Simulation summary

Y2RuZnC [P4/mmm] (+1% biaxial strain in the (100) plane) was studied in PBEsol, where its volume equals 18.8 Å³ per atom. In4GaScAs6 [Pmm2] was studied in vdW-DF, where its mean electron effective mass equals 0.07 electron masses. KLaO2 [P63/mmc] (lattice parameters set to KYO2 values) was studied in PBEsol (remark: doubtful), where its hole mass (harmonic mean over directions) equals 1.356 m_e. Within r2SCAN+SOC, K2Ag [P6/mmm] is found to have a volume of 37.9 Å³ per atom. Within PET-MAD-S 1.6 (machine-learned potential), PAs3Te6 [P21/m] is found to have a shear modulus (Hill average) of 6.33 GPa, a Young's modulus (Hill average) of 16.41 GPa, a Poisson's ratio (Hill average) of 0.296, a longitudinal speed of sound in a polycrystal of 2.025 km/s, a transverse speed of sound in a polycrystal of 1.091 km/s and an elastic Debye temperature of 114.3 K. La2Pd2Ag [Cmmm] (on the lattice of La2Ni2Ag) was studied in PBEsol, where its density of states within about 0.2 eV of the Fermi level equals 0.662 states/eV per atom. Within LDA, MnCo3 [P4/mmm] is found to have a net magnetic moment of 1.82 μB per atom. Measurements on Co0.75Mn0.25 (alloy, Fm-3m) find a saturation moment per atom of 0.5 μB (magnetisation). Within PET-MAD-S 1.6 (machine-learned potential), Mg4Zn2STe5 [P3m1] is found to have a lowest optical phonon at the zone centre (negative if imaginary) of -84.34 cm⁻¹. Within BEEF-vdW, Ge2S3H2 [R-3] (ε_biax = +0.75% in the (0001) plane) is found to have a calculated smallest direct gap of 2.683 eV. Within BEEF-vdW, α-cristobalite silica is found to have a lowest optical phonon at the zone centre (negative if imaginary) of 56.59 cm⁻¹. YCoF6 [R-3] (on the lattice of InCoF6) was studied in r2SCAN, where its mean distance to the nearest neighbour equals 1.932 Å and its mean distance from the Y site to its 6 nearest neighbours equals 2.172 Å. TaIrP [Pnma] was studied in r2SCAN, where its density of states within about 0.4 eV of the Fermi level equals 0.621 states/eV per atom. W2Pt2S3Se5 [Pm] was studied in rev-vdW-DF2, where its formation energy equals -0.43 eV per atom. Within LDA (VWN), InCuSe [R-3m] (remark: doubtful: the k-mesh, or the interpolation on it, may be too coarse) is found to have a density of states within about 0.4 eV of the Fermi level of 0.399 states/eV per atom. Within LC-ωPBE, Ga6As3P2Sb [Cm] (+1% strain applied along the [001] axis) is found to have a calculated smallest direct gap of 5.262 eV and a median energy of the optical transitions of 8.595 eV. Within AM05, MnRhAs [P-62m] (uud state) is found to have a net magnetic moment of 0.34 μB per atom.